| Formula | Space group | System | Functional | Remark | Result | measured |
|---|---|---|---|---|---|---|
| sodium lithium strontium phosphide (Na₂Li₂SrP₂) | R-3m, #166 | - | PET-MAD-S 1.6 (machine-learned potential) | - | polycrystalline shear modulus in the Voigt-Reuss-Hill approximation 30.87 GPa; Hill Young's modulus EH 72.18 GPa; C11 89.53 GPa; C12 17.36 GPa; C13 14.82 GPa; C33 60.25 GPa | - |
| Pt-Au compound PtAu | Pmmn, #59 | - | MS2 | - | DOS within ~0.2 eV of EF 0.978 states/eV per atom; Fermi-surface average of vF 3.770 10⁵ m/s; relative energy E_rel vs. the CuPt-type polymorph 30.61 meV per atom | - |
| MgLaAgSiGe | C2221 | - | HISS+SOC | - | V/N 21 Å3/atom | - |
| delafossite CuAlO2 | R-3m | +1% uniaxial strain along [0001] | r²SCAN | - | V/N 10 Å3/atom | unstrained CuAlO2 (R-3m): volume = 10.04 Å³/atom (diffraction) |
| ordered Mg₀.₂₅Cd₀.₇₅S | C2/m, #12 | - | OFR2 | - | V/N 19 Å3/atom | - |
| NiC₂N₂SeS | Cm, #8 | - | rVV10 | - | lowest zone-center optical phonon frequency (negative if imaginary) 103.9 1/cm | - |
| GaAl₂N₂P | P2₁, #4 | - | r²SCAN | - | electron effective mass 0.47 m₀ | - |
| HfSe₃ (hafnium triselenide) | P2₁/m, #11 | - | MS-B86bl | - | calculated VBM–CBM gap 0.5 eV | optical gap = 1.02 eV (ZrSe3 type, diffuse reflectance spectroscopy) |
| InGeTe₂ | R-3m, #166 | -1.5% biaxial strain in the (0001) plane | r²SCAN | - | lowest zone-center optical phonon frequency (negative if imaginary) 53.39 1/cm | - |
| Cd₂Sn₂AsP₃ | C2, #5 | - | DD-r2SCANH | - | calculated minimum direct band gap 0.961 eV | - |
| C54 TiGe2 | Fddd | -1% uniaxial strain along [001] | HSE | - | V/N 16 Å3/atom | unstrained TiGe2 (Fddd): volume = 15.97 Å³/atom (diffraction) |
| Cs3Tl2InO6 | C2/m | - | r²SCAN | - | formation enthalpy -1.2 eV atom⁻¹ | - |
| yttrium hafnium boride (YHfB₄) | P6/mmm, #191 | - | HSE | - | V/N 11 Å3/atom | - |
| Ni-Cu-Al compound Ni₂CuAl₃ | Cmmm, #65 | - | HISS | - | calculated VBM–CBM gap 0.0 eV | - |
| MoPd2Au2 | P-3m1 | - | EAM (force field) | - | C44 28.01 GPa; Hill-averaged Poisson ratio 0.403; isotropic aggregate VP 3.679 km s⁻¹; transverse elastic wave velocity in the polycrystal 1.481 km s⁻¹; Debye temperature ΘD from the average sound velocity 197.2 K | - |
| Li2CdSnBr6 | R3 | -1.5% biaxial strain in the (10-10) plane | HSE | - | calculated minimum direct band gap 3.461 eV; strain energy Es 1.455 meV per atom; mean in-plane stress (negative in compression) -0.566 GPa | - |
| Rb₂OsO₂F₄ | C2/m, #12 | +0.75% shear strain between [010] and [100] | r2SCAN-L | - | strain energy Es 0.056 meV per atom; shear component of the stress tensor 0.131 GPa | - |
| Mg3Cu2In | P4/mmm | +0.75% biaxial strain in the (001) plane | HSE | - | V/N 18 Å3/atom | - |
| thallium zirconium fluoride (Tl₂ZrF₆) | P-3m1, #164 | - | r²SCAN | without LO-TO splitting | ω_max(Γ) 569 1/cm | - |
| gold aluminum selenide (AuAlSe₂) | C2/c, #15 | - | r²SCAN | - | static dielectric constant 13 | - |
| InAu₂AsS₄ | P1, #1 | - | GGA-PBEsol | - | formation enthalpy -0.1 eV atom⁻¹ | - |
| ferroelectric lithium metaniobate | R3c, #161 | - | GGA-PBEsol | - | lowest zone-center optical phonon frequency (negative if imaginary) 147.9 1/cm; direction-averaged optical dielectric constant 5.447; orientationally averaged refractive index in the long-wavelength limit 2.334; birefringence (ne − no) -0.040 | electronic permittivity = 4.5 (single crystal, at 1060 nm, square of refractive index at 1.06 um), refractive index = 2.272 (single crystal, at 700 nm), size of the birefringence = 0.09 (single crystal, at 589 nm) |
| Ta-V-Sn compound TaVSn | Imma, #74 | - | GGA-PBEsol | - | DOS within ~0.4 eV of EF 0.842 states/eV per atom | - |
| CuAgBr₂Cl₂ | C2, #5 | - | HSE06+D3(BJ) | not the ground state; doubtful: the cell isn't fully relaxed | formation enthalpy -0.5 eV atom⁻¹ | - |
| xenotime YPO4 | I41/amd | - | revM11 | - | calculated VBM–CBM gap 13.8 eV | optical gap = 8.55 eV (powder, 7 K, exciton peak in VUV luminescence excitation spectrum) |
| Ba3CaSe4 | Cmmm | - | r²SCAN | doubtful | electron effective mass 0.43 m₀ | - |
| Zr3CuZn2 | P4mm | - | DFT-LDA | - | calculated VBM–CBM gap 0.0 eV | - |
| Ta2MoPd | P4/mmm | - | PET-MAD-S 1.6 (machine-learned potential) | - | bulk modulus K 196 GPa | - |
| V-Al-Sn compound V₆AlSn | Pm-3, #200 | - | r²SCAN | - | DOS within ~0.2 eV of EF 1.699 states/eV per atom | - |
| Rh-Cu compound Rh₂Cu₃ | R-3m, #166 | +1.5% biaxial strain in the (0001) plane, other dimensions held | r²SCAN | - | average nearest-neighbour interatomic distance 2.574 Å; distance from rhodium to the closest atom in its first coordination shell 2.640 Å; largest Rh–ligand distance in the first coordination shell 2.678 Å | - |
| lutetium bismuth oxide (LuBiO₄) | P2/c, #13 | - | r²SCAN | doubtful | hole eff. mass (directional harmonic avg.) 2.166 m₀ | - |
| Mg2PbSiAs4 | I-4 | - | DFT-LDA | - | calculated VBM–CBM gap 0.5 eV | - |